With HISS, we obtain for a neutral S antisite on the Sn site ($\mathrm{S_{Sn}}$) in a sheet of HfSnSSe$_{3}$ (24-atom cell) a computed widest gap near the Fermi level of 1.657 eV and a computed gap between filled and empty levels of 1.657 eV.

With DFT-PBEsol, we obtain for CsK$_{2}$PdF$_{5}$ (P4/mbm) a computed widest gap near the Fermi level of 2.277 eV and a computed gap between filled and empty levels of 2.277 eV.

In experiments on undoped AgAlTe2 (I-42d), the band gap is 2.35 eV. With r²SCAN+D3(BJ)-ATM, we obtain for As substituting for Ag in AgAlTe2 (I-42d) (1 in 8) a computed widest gap near the Fermi level of 1.212 eV and a computed gap between filled and empty levels of 1.212 eV.

Calculations on Cu$_{4}$Ga$_{3}$AlO$_{8}$ (P2/m) with r²SCAN0 yield a computed widest gap near the Fermi level of 3.899 eV and a computed gap between filled and empty levels of 3.899 eV.

In experiments on undoped Cu2MnGeS4 (Pmn21), the band gap is 1.9 eV. With DFT-HSE06, we obtain for Cd substituting for Cu ($\mathrm{Cd_{Cu}}$) in Cu$_{2}$MnGeS$_{4}$ (I$\bar{4}$2m) (1 in 8) (remark: doubtful: the moment doesn't fit the electron count, so bands are partly filled on this k-mesh) a computed widest gap near the Fermi level of 1.227 eV, a computed gap between filled and empty levels of 0.000 eV, a net spin moment of the cell of 19.25 μB and a largest spin moment on one atom of 4.406 μB.

With DFT-HSE06, we obtain for ScIn$_{2}$N$_{3}$ (P$\bar{3}$m1) a computed widest gap near the Fermi level of 2.259 eV and a computed gap between filled and empty levels of 2.259 eV.

With DFT-HSE06, we obtain for F substituting for O (site 2 of 4) in ZrVO4 (C2/m) (6.25% F) a computed widest gap near the Fermi level of 2.670 eV, a computed gap between filled and empty levels of 2.670 eV, a net spin moment of the cell of 5 μB and a largest spin moment on one atom of 1.623 μB.

With HISS, we obtain for K$_{4}$Ta$_{3}$NbO$_{12}$ (Im$\bar{3}$m) a computed widest gap near the Fermi level of 4.130 eV and a computed gap between filled and empty levels of 4.130 eV.